We ran r²SCAN+D4 on cobalt carbonate in R3̄c, No. 167 (remark: in its own antiferromagnetic order) and found that its total magnetic moment per atom is 0.00 μ_B/atom. When MnO₄Pb₂ in P4̄2₁c, No. 114 is calculated with HSE06+D3 (remark: in its own antiferromagnetic order), the total magnetic moment per atom is 0.00 μ_B/atom. When TiFe in Pm-3m is calculated with r²SCANh, the total magnetic moment per atom is 0.32 μ_B/atom. When C15 LaRh2 in Fd-3m is calculated with revTPSS, the total magnetic moment per atom is 0.00 μ_B/atom. When MnPd in Pm3̄m, No. 221 is calculated with GGA-PBE (remark: in its own antiferromagnetic order), the total magnetic moment per atom is 0.00 μ_B/atom. We ran rVV10 on CuFeS2 in I-42d (remark: in its own antiferromagnetic order) and found that its total magnetic moment per atom is 0.00 μ_B/atom. When heptachromium tricarbide in Pnma, No. 62 is calculated with r²SCAN+D3 (remark: in its own antiferromagnetic order), the total magnetic moment per atom is 0.00 μ_B/atom. We ran PBE+D3 on T′-Nd2CuO4 in I4/mmm (remark: 4f moments left out) and found that its total magnetic moment per atom is 0.00 μ_B/atom. When CdCl2-type nickel iodide in R3̄m, No. 166 is calculated with HSE06+D3 (remark: in its own antiferromagnetic order), the total magnetic moment per atom is 0.00 μ_B/atom. When full-Heusler GeMnRu₂ is calculated with optB88-vdW (remark: in its own antiferromagnetic order), the total magnetic moment per atom is 0.00 μ_B/atom. When tephroite (manganese orthosilicate) is calculated with revTPSS (remark: in its own antiferromagnetic order), the total magnetic moment per atom is 0.00 μ_B/atom. When o-C₃Fe₇ in Pnma, No. 62 is calculated with vdW-DF-cx, the total magnetic moment per atom is 1.15 μ_B/atom. We ran r²SCAN+D4 on thortveitite-type manganese pyrophosphate (remark: in its own antiferromagnetic order) and found that its total magnetic moment per atom is 0.00 μ_B/atom. When Cr3Si-type triniobium aluminide is calculated with SCAN, the total magnetic moment per atom is 0.04 μ_B/atom. When FeGeH₆O₆ in P1, No. 1 is calculated with BLYP, the total magnetic moment per atom is 0.29 μ_B/atom. When hcp erbium is calculated with revTPSS (remark: 4f moments left out), the total magnetic moment per atom is 0.00 μ_B/atom. In the lab, it shows a saturation moment per atom of 9.1 μB (low-temperature saturation magnetization).